DFT results

DFT (r2SCAN) gives monoclinic MnCrO₃ in Cc (remark: the magnetic order is undecided) a maximum magnetic moment on an individual atom of 3.25 Bohr magnetons, a magnetic polarization J of 0.00 T and a min(E_non-FM) − E_FM of -49 meV per magnetic atom.
r²SCAN+U predicts that triclinic BaLaBiMnO₆ in P1̄ has a volume of 14.2 Å³ per atom.
derived from r²SCAN and from AFQMC on cohesion (with the RPA's size correction) predicts that rhombohedral MgCN₂ in R3̄m has an AFQMC cohesive energy density of 0.497 eV/Å³.
As measured, Mg (P63/mmc) has a volume of 23.24 Å³/atom (diffraction). DFT (r2SCAN) predicts that tetragonal Mg in I4/mmm has a volume of 22.5 Å³ per atom.
DFT (r2SCAN) gives monoclinic LiCuZr₂S₄ in P2/m a magnetic moment of 0.00 Bohr magnetons per atom.
r²SCAN+U+rVV10 predicts that monoclinic PbFeBr₄ in C2/m has a maximum magnetic moment on an individual atom of 3.64 Bohr magnetons, a magnetic polarization J of 0.00 T and a min(E_non-FM) − E_FM of -1 meV per magnetic atom.
Measurements on ThB6 (CaB6 type, Pm-3m) find a band gap of 0 eV (a metal, no gap). DFT (r2SCAN) predicts that cubic ThB₆ in Pm3̄m (spin polarization neglected) has a calculated band gap E_g of 0.00 eV.
PBE0 predicts that tetragonal CsHfF₅ in P4/mmm has a magnetic moment of 0.00 Bohr magnetons per atom.
hybrid DFT (HSE06) gives monoclinic Rb₂TlLuF₆ in P2₁ a formation energy per atom of -3.17 eV/atom.
hybrid DFT (HSE06) gives tetragonal Li₅GaO₄ in P4̄m2 a calculated smallest direct band-gap energy E_g,dir of 5.85 eV.
In experiments on NaMnPO4 (Pnma), the volume is 11.46 Å³/atom (diffraction). hybrid DFT (HSE06) gives olivine NaMnPO4 in Pnma a volume of 11.9 Å³ per atom.
DFT (r2SCAN) gives hexagonal Mg₂Be₃Si in P6₃/mmc a formation energy per atom of 0.13 eV/atom.
DFT (PBEsol) gives Sr3CoN3 in P63/m a formation energy per atom of -0.62 eV/atom.
DFT (r2SCAN) gives Mn4Pt4B in P4/mmm (remark: the magnetic order is undecided) a magnetic moment of 0.00 Bohr magnetons per atom.
DFT (r2SCAN) predicts that monoclinic LaFeMoO₆ in P2₁/m has a formation energy per atom of -2.50 eV/atom.
hybrid DFT (HSE06) predicts that Li4CaCdO4 in P-3m1 has a calculated smallest direct band-gap energy E_g,dir of 4.33 eV.
DFT (PBE) predicts that orthorhombic LiYMgNiAl₂ in Cmcm has a calculated density of 3.39 g/cm^3, an E_coh of 3.56 eV/atom and a density of states at the Fermi level of 0.60 per eV per atom.
r²SCAN+U gives rhombohedral LaFeTh₂O₆ in R3̄m a calculated density of 7.79 g/cm^3 and an energy above the convex hull of competing phases of 134 meV/atom.
DFT (r2SCAN) gives orthorhombic KNaFeO(PO₄) in Pbcn a calculated band gap E_g of 2.21 eV.
r²SCAN+rVV10 predicts that RbK3Pt2Te4 in Pmmn has a formation energy per atom of -0.94 eV/atom.
Experimentally, LiSbO3 (Pnna) has a volume of 10.78 Å³/atom (diffraction). DFT (r2SCAN) predicts that rhombohedral LiSbO₃ in R3c has a volume of 10.2 Å³ per atom.
hybrid DFT (HSE06) gives cubic antiperovskite Na₃OCl a calculated band gap E_g of 3.58 eV.
hybrid DFT (HSE06) predicts that Sr2Bi2Sn3I10 in R3m has a calculated smallest direct band-gap energy E_g,dir of 0.42 eV.
r²SCANh predicts that trigonal K₂Na(NO₃)₃ in P3₁ has a magnetic moment of 0.00 Bohr magnetons per atom.